{"compound": "gallium antimonide", "system": "(001)-plane biaxial strain: +1%", "method": "DFT (PBE)", "remark": "without LO-TO splitting", "highest zone-center phonon frequency [cm⁻¹]": 214, "observed": "GaSb (F-43m): highest zone-centre phonon = 226 cm⁻¹ (by Raman scattering, on a bulk sample)"}
{"compound": "L21 TiCu2Al", "system": "pressure: 16 GPa", "method": "PET-OMAD-S (machine-learned potential)", "remark": "without LO-TO splitting", "highest zone-center phonon frequency [cm⁻¹]": 338}
{"compound": "hcp cadmium", "method": "DFT (r2SCAN)", "remark": "without LO-TO splitting", "highest zone-center phonon frequency [cm⁻¹]": 84}
{"compound": "lithium hexafluorotantalate", "space_group": "R-3", "method": "DFT (PBEsol)", "remark": "without LO-TO splitting", "highest zone-center phonon frequency [cm⁻¹]": 702}
{"compound": "lutetium oxyfluoride", "space_group": "R-3m", "method": "DFT (PBEsol)", "remark": "without LO-TO splitting", "highest zone-center phonon frequency [cm⁻¹]": 488}
{"compound": "Pd2GeSi", "space_group": "Pmm2", "method": "DFT (PBEsol)", "remark": "without LO-TO splitting", "highest zone-center phonon frequency [cm⁻¹]": 306}
{"compound": "L21 YPd2In", "method": "DFT (PBEsol)", "remark": "without LO-TO splitting", "highest zone-center phonon frequency [cm⁻¹]": 175}
{"compound": "Heusler LiPd2Ge", "system": "-3% uniaxial deformation along [001], cell otherwise fixed", "method": "DFT (PBEsol)", "remark": "without LO-TO splitting", "highest zone-center phonon frequency [cm⁻¹]": 425}
{"compound": "Al2GaN3", "space_group": "I4/mmm", "method": "DFT (PBEsol)", "remark": "without LO-TO splitting", "highest zone-center phonon frequency [cm⁻¹]": 714}
{"compound": "ZrSiO", "space_group": "P4/nmm", "method": "DFT (PBEsol)", "remark": "without LO-TO splitting", "highest zone-center phonon frequency [cm⁻¹]": 514}
{"compound": "wurtzite boron nitride", "system": "under +2.25% shear between [11-20] and [0001]", "method": "DFT (PBEsol)", "remark": "without LO-TO splitting", "highest zone-center phonon frequency [cm⁻¹]": 1118, "observed": "unstrained BN (hexagonal, AA' stacking, P63/mmc): highest zone-centre phonon = 1366 cm⁻¹ (Raman spectroscopy)"}
{"compound": "CsCl-type ZrZn", "method": "PET-OMAD-S (machine-learned potential)", "remark": "without LO-TO splitting", "highest zone-center phonon frequency [cm⁻¹]": 179}
{"compound": "ceria (CeO2)", "space_group": "Fm-3m", "system": "-0.75% biaxial strain in the (001) plane", "method": "DFT (PBEsol)", "remark": "without LO-TO splitting", "highest zone-center phonon frequency [cm⁻¹]": 448, "observed": "unstrained CeO2 (cubic fluorite, Fm-3m): highest zone-centre phonon = 464 cm⁻¹ (ceramic, 300 K, Raman scattering)"}
{"compound": "Ti2TaAl5", "space_group": "P4/mmm", "method": "EAM (force field)", "remark": "without LO-TO splitting", "highest zone-center phonon frequency [cm⁻¹]": 289}
{"compound": "zinc oxide", "system": "+2.25% uniaxial deformation along [0001]", "method": "DFT (PBEsol)", "remark": "without LO-TO splitting", "highest zone-center phonon frequency [cm⁻¹]": 533, "observed": "unstrained ZnO (P63mc): highest zone-centre phonon = 551.7 cm⁻¹ (single crystal, 10 K, inelastic neutron scattering)"}
{"compound": "AlB2-type scandium diboride", "space_group": "P6/mmm", "method": "DFT (PBEsol)", "remark": "without LO-TO splitting", "highest zone-center phonon frequency [cm⁻¹]": 762}